Calculated properties

HfZrPd4In2 [P-6m2], neutral Pd vacancy (next to 3 Hf, 3 In, 4 Pd and 1 Zr), 32-atom cell, from the pure elements by r2SCAN meta-GGA -> formation energy 1.19 eV
In2SnBr2I2 [C2/m] by r2SCAN meta-GGA -> calculated smallest direct gap 1.667 eV
Ca5Mg4Y [P4/mmm], neutral Ca-on-Mg antisite (site 1 of 2), 40-atom cell by r2SCAN meta-GGA -> density of states within about 0.4 eV of the Fermi level 1.021 states/eV per atom
hexagonal zinc(II) sulfide by Stillinger-Weber (force field) -> volume 19.7 Å³/atom [expt.: volume = 19.81 Å³/atom (diffraction)]
NbNiGe [I4/mmm], (001) surface plane, thickness t = 19.3 Å by optB86b-vdW -> density of states within about 0.2 eV of the Fermi level 0.707 states/eV per atom
Fe$_{3}$Co [C2/m], Cu replacing Fe (site 2 of 3), substituted fraction x = 1/24 by DFT (PBEsol) -> substitution energy 0.70 eV
A-site-ordered perovskite SrFe$_{4}$Cu$_{3}$O$_{12}$, neutral antisite Fe on the Cu sublattice, 40-atom cell, chemical potentials of the pure elements by r2SCAN meta-GGA (remark: doubtful) -> formation energy -1.74 eV
Ta$_{2}$Nb [I4/mmm] by DFT (PBEsol) (remark: without LO-TO splitting) -> highest zone-center phonon 182 cm-1